DFT results

HSE06 hybrid DFT predicts that the sodium silver gallium telluride NaAgGa2Te4 (I-4, no. 82) has a calculated band gap of 1.62 eV.

vdW-DF2 gives the rubidium radium oxide Rb2Ra2O3 (C2/m, no. 12) a calculated band gap of 0.30 eV.

DD-RSH-CAM+SOC predicts that Ca3S2BrCl (Cm, no. 8) has a calculated band gap of 5.45 eV.

HSE06 hybrid DFT predicts that ordered In0.25Al0.75P0.25As0.75 (Pmm2, no. 25) (at 2 GPa) has a calculated band gap of 1.90 eV.

DFT-LDA gives ordered SnS0.2Se0.6Te0.2 (R3m, no. 160) a calculated band gap of 0.00 eV.

PBEsol+D3(BJ) gives GaAl3N4 (P-4m2) a calculated band gap of 3.15 eV. As measured, Al0.75Ga0.25N (alloy, wurtzite, P63mc) has a band gap of 5.25 eV (film, 300 K, deep-UV photoluminescence).

DD-RSH-CAM gives CaO2 (C2/c) (+1% uniaxial strain along [010]) a calculated band gap of 7.93 eV.

WC+SOC predicts that intermetallic FeZn (Pm-3m, no. 221) has a calculated band gap of 0.00 eV.

LAK predicts that intermetallic Ti3Cr2 (R-3m, no. 166) has a calculated band gap of 0.00 eV.

r2SCANh gives Ga3P2As (C222, no. 21) a calculated band gap of 2.11 eV.

GW (G0W0 from HSE06) gives the scandium indium nitride Sc2InN3 (I4/mmm, no. 139) (+2.25% biaxial strain in the (001) plane, other dimensions held) a calculated band gap of 1.71 eV.

HISS gives IrRh2P3I5Cl (Cm) a calculated band gap of 0.94 eV.

HSE06 hybrid DFT gives Sr2HgO2Cl2 (C2/m, no. 12) (+1% biaxial strain in the (001) plane, other dimensions held) a calculated band gap of 4.93 eV.

AM05 predicts that NbZr3C2N2 (Cmmm, no. 65) (on the lattice of HfZr3C2N2) has a calculated band gap of 0.00 eV.

GFN1-xTB (tight binding) gives B4N3As (P3m1, no. 156) (+2.4% biaxial strain in the (0001) plane, other dimensions held) a calculated band gap of 0.84 eV.

HSE06 hybrid DFT gives the scandium hafnium phosphide ScHfP2 (I41/amd, no. 141) a calculated band gap of 0.00 eV.

GLLB-SC gives InAl3P4 (Amm2) (at 3 GPa) a calculated band gap of 2.37 eV.

HSE06 hybrid DFT gives zinc-blende InSb (F-43m, no. 216) a calculated band gap of 0.33 eV. As measured, it has a band gap of 0.17 eV (298 K, direct).

optB86b-vdW gives the francium lutetium telluride FrLuTe2 (P63/mmc, no. 194) a calculated band gap of 1.23 eV.

optB88-vdW gives intermetallic BaMnSn (P4/nmm, no. 129) a calculated band gap of 0.00 eV.

HSE06 hybrid DFT predicts that the strontium magnesium bromide SrMgBr2 (R-3m, no. 166) has a calculated band gap of 1.16 eV.

r2SCAN+SOC predicts that Pb3SnS2Se2 (Cmmm, no. 65) (at 4 GPa) has a calculated band gap of 0.00 eV.

HSE06 hybrid DFT predicts that the beryllium zinc oxide BeZnO2 (I-42d, no. 122) (+1% biaxial strain in the (100) plane) has a calculated band gap of 4.56 eV.

DFT (PBEsol) gives the rubidium iridium arsenide RbIr2As2 (I4/mmm, no. 139) a calculated band gap of 0.00 eV.